Calculated properties

GGA-PBEsol run on TiF in P6_3mc, at 10 GPa finished: electronic density of states near the Fermi level (within about 0.2 eV) = 0.642 states/eV per atom, spin polarisation in the vicinity of the Fermi level = -16.11 %, highest spin magnetic moment among all atomic sites = 0.444 μB
DFT-LDA run on VNiF in R3m, (0001) biaxial strain, ε_∥ = -2.25%, ε_⊥ = 0 finished: electronic density of states near the Fermi level (within about 0.2 eV) = 0.928 states/eV per atom, mean carrier speed at the Fermi energy = 2.710 10⁵ m/s
GGA-PBEsol run on Nb3MoN4 in Pmm2, uniaxial [010] strain of +4.5%, laterally clamped finished: electronic density of states near the Fermi level (within about 0.2 eV) = 0.312 states/eV per atom, energy relative to the unstrained structure = 47.59 meV per atom, σ (uniaxial, tension positive) = 31.26 GPa
HSE03 run on SnO2 in P42/nmc, on the lattice of ZrO2 finished: calculated lowest direct bandgap = 2.486 eV; vs experimental value: unstrained SnO2 (rutile, P42/mnm): band gap 3.5 eV
PET-OMAD-S (machine-learned potential) run on fluorite-type LaH2 in Fm-3m finished: lowest Γ-point phonon frequency excluding acoustic modes (imaginary reported as negative) = 606.4 cm⁻¹
PET-MAD-S 1.6 (machine-learned potential) run on Mg2Cd2HgSe5 in P3m1 finished: lowest Γ-point phonon frequency excluding acoustic modes (imaginary reported as negative) = 14.83 cm⁻¹
GGA-PBE run on Sr4ZrO6 in R-3c (remark: doubtful: it includes the strain energy of another functional's geometry) finished: formation energy from the elements = -2.9 eV/atom
GGA-PBEsol run on MnFeCo2Ni4 in Pmm2, +3.6% uniaxial strain along [001] finished: a-axis lattice constant = 3.452 angstrom, cell parameter along the b axis = 3.461 angstrom, cell length c = 7.231 angstrom, ρ = 8.908 g/cm3, mean nearest-neighbour (NN) spacing = 2.444 angstrom, minimum first-shell coordination distance d_min of Fe = 2.444 angstrom
DFT-LDA run on B5P3Sb2 in R3m finished: directional harmonic mean hole mass ⟨1/m_h*⟩⁻¹ = 0.281 m₀
GGA-PBEsol run on Mn3ZnF8 in P-42m, +2.4% uniaxial deformation along [001] finished: cell volume per atom = 12 Å³/atom
SevenNet-l3i5 (machine-learned potential) run on Ag2PbGeO4 in P-3m1 finished: elastic constant C44 = 9.16 GPa
SevenNet-0+D3(BJ) (machine-learned potential) run on HfSn3O8 in Fmm2, at 3 GPa finished: cell volume per atom = 29 Å³/atom
GGA-PBEsol run on HfZrN in Cmmm, -2% uniaxial deformation along [010] finished: cell volume per atom = 15 Å³/atom
GGA-PBE run on ScAlN2 in P4/mmm, biaxially strained by +3% in the (100) plane finished: lowest Γ-point phonon frequency excluding acoustic modes (imaginary reported as negative) = -145.3 cm⁻¹
MACE-MPA-0 (machine-learned potential) run on NaMnO2 in P-1, at 4.5 GPa finished: cell volume per atom = 11 Å³/atom; vs experimental value: NaMnO2 (C2/m) at ambient pressure: volume 10.70 Å³/atom (diffraction)
DFT-LDA run on Lu2SiGe in Pmn2_1 finished: formation energy from the elements = -0.9 eV/atom
SevenNet-l3i5 (machine-learned potential) run on Co4GeSi3 in P21 finished: isotropic shear modulus μ (Hill approximation) = 70.02 GPa, polycrystalline Young's modulus (Hill) = 187.6 GPa
PET-OMAD-S (machine-learned potential) run on CsRbGeBrI5 in Imm2 finished: incompressibility = 13 GPa
DFT-LDA run on SnMgSiGeN4 in Cm, biaxially strained by +1% in the (001) plane finished: calculated lowest direct bandgap = 1.600 eV
GGA-PBEsol run on LiMg2Mn3O8 in R3m finished: a-axis lattice constant = 5.728 angstrom, cell length c = 14.51 angstrom, ρ = 4.210 g/cm3, mean nearest-neighbour (NN) spacing = 1.920 angstrom, minimum first-shell coordination distance d_min of Mn = 1.890 angstrom, longest center-to-vertex distance in the Mn coordination polyhedron = 1.966 angstrom
GGA-PBEsol run on Ru2GeSi in P2_1, (001) biaxial strain, ε_∥ = +1.5%, ε_⊥ = 0 (remark: doubtful: the gap is so narrow that the bands may be crossed or inverted) finished: calculated band gap E_g = 0.1 eV; vs experimental value: unstrained RuSi0.5Ge0.5 (alloy, P213): band gap 0.2 eV (electrical transport)
RPBE run on Ga-I, biaxially strained by -3.6% in the (001) plane finished: cell volume per atom = 21 Å³/atom; vs experimental value: unstrained Ga (Cmce): volume 19.59 Å³/atom (diffraction)
GGA-PBE run on AuAg in Fd-3m finished: electronic density of states near the Fermi level (within about 0.4 eV) = 0.313 states/eV per atom, relative energy E_rel (reference: R-3m ordering) = -0.034 meV per atom
PBE+D3 run on TlGaTe2, 2D slab finished: lowest Γ-point phonon frequency excluding acoustic modes (imaginary reported as negative) = 28.27 cm⁻¹
GGA-PBEsol run on Pb3Zr2S7 in I4/mmm finished: a-axis lattice constant = 4.942 angstrom, cell length c = 24.02 angstrom, ρ = 5.823 g/cm3, mean nearest-neighbour (NN) spacing = 2.598 angstrom
GGA-PBEsol run on Ru2IrNi in Pmm2, +1% uniaxial strain along [100] finished: cell volume per atom = 13 Å³/atom
HSE03 run on SrCaZr2O6 in Fm-3m finished: calculated lowest direct bandgap = 4.642 eV
HSE run on WTiO4 in P-6m2 finished: calculated band gap E_g = 0.0 eV
rev-vdW-DF2 run on Hg2SO4 in P2/c, (001) biaxial strain, ε_∥ = -3%, ε_⊥ = 0 finished: average electron effective mass = 0.38 m₀
GGA-PBEsol run on TiTaWCo9 in P3m1, -2.4% uniaxial deformation along [0001] finished: electronic density of states near the Fermi level (within about 0.4 eV) = 1.054 states/eV per atom, energy relative to the unstrained structure = 10.22 meV per atom, σ (uniaxial, tension positive) = -12.06 GPa
PBE+D3(BJ) run on Cd2Ti2P3Cl3 in C2/m, at 1.5 GPa finished: longest center-to-vertex distance in the P coordination polyhedron = 2.655 angstrom, relative volume change = -3.728 %
r²SCAN run on CsRbPt3S4 in Cmmm finished: directional harmonic mean hole mass ⟨1/m_h*⟩⁻¹ = 1.251 m₀, relative energy E_rel (reference: Fmm2 ordering) = 0.053 meV per atom